At the DFT-HSE06 level, SrPtGe3 in I4mm (+1.2% uniaxial strain along [001]) (remark: without LO-TO splitting) shows a highest-frequency Γ mode without LO–TO splitting of 219 1/cm.
As measured, PdCu3 (Pm-3m) has a volume of 12.56 Å³/atom (diffraction). According to r2SCAN+rVV10, Cu3Au-type PdCu3 has an average volume per atom of 12.3 A^3/atom.
At the DFT (LDA) level, Na2LaBiS4 in P2/m shows a harmonic mean of the directional hole effective masses of 0.471 m_e.
According to PET-OMat-S+D3(BJ) (machine-learned potential), ordered Sc0.75In0.25N in Pmmm (+1.2% biaxial strain in the (010) plane) has a minimum optical phonon frequency ω_min at the Γ point (imaginary modes negative) of 123.6 1/cm.
At the rVV10 level, Pt3TeSe5 in R3 shows an average DOS within approximately ±0.4 eV of the Fermi level of 0.318 states/eV per atom, a modulus of rigidity (Hill average) of 29.68 GPa, a Young's modulus (Voigt–Reuss–Hill average) of 75.15 GPa, a maximum phonon frequency at Γ (simulation cell) of 197.1 1/cm, an energy of mixing ΔE_mix (reference states: PtSe2 and PtTe2, both in space group P-3m1) of 7.785 meV/atom and a Poisson's ratio νH in the Hill approximation of 0.266.
When FePd3 (Cu3Au type, Pm-3m) at ambient pressure is measured, the saturation moment per atom is 1 μB (approximate value). According to r2SCAN+rVV10, L12 FePd3 in Pm-3m (at 5 GPa) has a net magnetic moment μ of 1.10 μ_B/atom.
According to DFT-HSE06, RuPtCoNi5 in P4/mmm has a computed band-gap energy of 0.00 eV.
According to DFT-r2SCAN, BaCa8As2P4 in P1 has a ΔHf of -1.33 eV/atom.